Computed values

La3Te4Br (space group Pnma)
functional: r2SCAN
cell volume per atom: 35 Å³/atom

Fe3Pd (space group Fm-3m)
functional: r2SCAN
cell volume per atom: 13 Å³/atom
experimental value: Fe3Pd (Pm-3m): volume 13.91 Å³/atom (diffraction)

Li2FeGaTe4 (space group P-4m2)
functional: r²SCAN+rVV10
cell volume per atom: 27 Å³/atom

VGa4 (space group Im-3m)
functional: PBEsol
cell volume per atom: 19 Å³/atom

SrCuH (space group R-3m)
functional: r2SCAN
cell volume per atom: 19 Å³/atom

CsMnSb (space group P4/nmm)
functional: r²SCAN+rVV10
cell volume per atom: 33 Å³/atom

Pb2PoO3(TeO3) (space group P21)
functional: r2SCAN
cell volume per atom: 18 Å³/atom

NaTaMoO6 (space group Cm)
functional: r²SCAN+rVV10
cell volume per atom: 13 Å³/atom

TaI3F6 (space group C2)
functional: r²SCAN+D4
cell volume per atom: 24 Å³/atom

AgVTeO5 (space group P21/c)
functional: r2SCAN
cell volume per atom: 14 Å³/atom

RaHfSeS2 (space group I4/mcm)
functional: r²SCAN+rVV10
cell volume per atom: 26 Å³/atom

Ba2(O2)F2 (space group C2/m)
functional: r2SCAN
cell volume per atom: 18 Å³/atom

Y2Mg2Ru (space group I4/mmm)
functional: r2SCAN
cell volume per atom: 24 Å³/atom

InGaS2 (space group R3m)
functional: rev-vdW-DF2
cell volume per atom: 24 Å³/atom

MgGeAs (space group Imm2)
functional: PBEsol
cell volume per atom: 24 Å³/atom

Na2AuSb (space group Cmcm)
functional: r²SCAN+rVV10
cell volume per atom: 25 Å³/atom
experimental value: volume 25.62 Å³/atom (diffraction)

Rb2Ge2Se5 (space group C2/c)
functional: r²SCAN+rVV10
cell volume per atom: 32 Å³/atom

NiPtCuGa (space group P4/nmm)
functional: r2SCAN
cell volume per atom: 13 Å³/atom

LiBePdBr5 (space group P21/m)
functional: r²SCAN+rVV10
cell volume per atom: 25 Å³/atom

MoGeSi (space group P4/nmm)
functional: r2SCAN
cell volume per atom: 15 Å³/atom

LiMnB4 (space group P6/mmm)
functional: r2SCAN
cell volume per atom: 8 Å³/atom

YHg2 (space group P6/mmm)
functional: r²SCAN+rVV10
cell volume per atom: 23 Å³/atom
experimental value: volume 23.23 Å³/atom (diffraction)

PbThF6 (space group P-6m2)
functional: r²SCAN+rVV10
cell volume per atom: 14 Å³/atom

BaGe2Cl6 (space group P-3)
functional: r²SCAN+rVV10
cell volume per atom: 29 Å³/atom